Simulation summary

* AlGa2InO6 (R3, #146): MACE-MPA-0 (machine-learned potential) (remark: without LO-TO splitting) highest zone-center phonon frequency 644 cm⁻¹
* N-phase NbNaO3: GGA-PBE volume 12.3 Å³ per atom [measured: volume 11.93 Å³/atom (84 K, diffraction)]
* InF3 (Pm-3m, #221), -3% biaxial strain in the (110) plane: LDA (remark: doubtful; without LO-TO splitting) highest zone-center phonon frequency 695 cm⁻¹
* GaSbSe3, sheet, +3% biaxial strain in its plane: LDA (remark: doubtful) density of states within about 0.2 eV of the Fermi level 0.262 states/eV per atom
* HfZrN2 (P-6m2), +1.6% uniaxial strain along [1-100]: GGA-PBEsol volume 11.7 Å³ per atom
* Al4Ga3P7 (R3m, #160), R3m order with 29% unlike pairs: HSE computed smallest direct gap 2.848 eV
* Ba3P (P63/mcm, #193), at 4 GPa: MACE-MPA-0 (machine-learned potential) (remark: without LO-TO splitting) highest zone-center phonon frequency 257 cm⁻¹
* ZrSiC2 (P63mc, #186): MACE-MPA-0 (machine-learned potential) formation energy 0.15 eV per atom